First-principles data

MgHfTiO5 (space group Cmc2_1, #36), +1.6% biaxial strain in the (001) plane by MACE-MPA-0 (machine-learned potential) => strain-induced change in total energy 6.176 meV per atom, mean in-plane stress σ∥ (positive = tensile) 4.775 GPa
pyrochlore bismuth stannate (space group Fd-3m, #227) by TM => average volume per atom 13.8 A^3/atom
CoNi2InSb (space group P-6m2, #187) by DFT-PBEsol => E_form -0.10 eV/atom
TiRh4Zn2Ge (space group P4/mmm, #123), -2% biaxial strain in the (001) plane by hybrid DFT (HSE06) => computed energy band gap 0.00 eV
K2TiFCl4 (space group P4/mmm) by hybrid DFT (HSE06) => magnetic moment per atom 0.12 μ_B/atom
Bi3Se4 (space group R-3m, #166), at 1.5 GPa by GFN1-xTB (tight binding) (remark: doubtful: it relaxed to a cell whose proportions differ from the given one's by over 8%) => average volume per atom 25.2 A^3/atom [measured: Bi3Se4 (R-3m) at ambient pressure: volume 29.67 Å³/atom (diffraction)]
Heusler MnFe2Si, +3% biaxial strain in the (001) plane by DFT-PBEsol => magnetic moment per atom 0.75 μ_B/atom [measured: unstrained MnFe2Si (Fm-3m): saturation moment per atom 0.55 μB (polycrystal, 3 K, vibrating sample magnetometry)]
ordered ZnS0.5Se0.5 (space group Cm, #8), +0.5% uniaxial strain along [100] by MS2 => electron band mass 0.16 m_e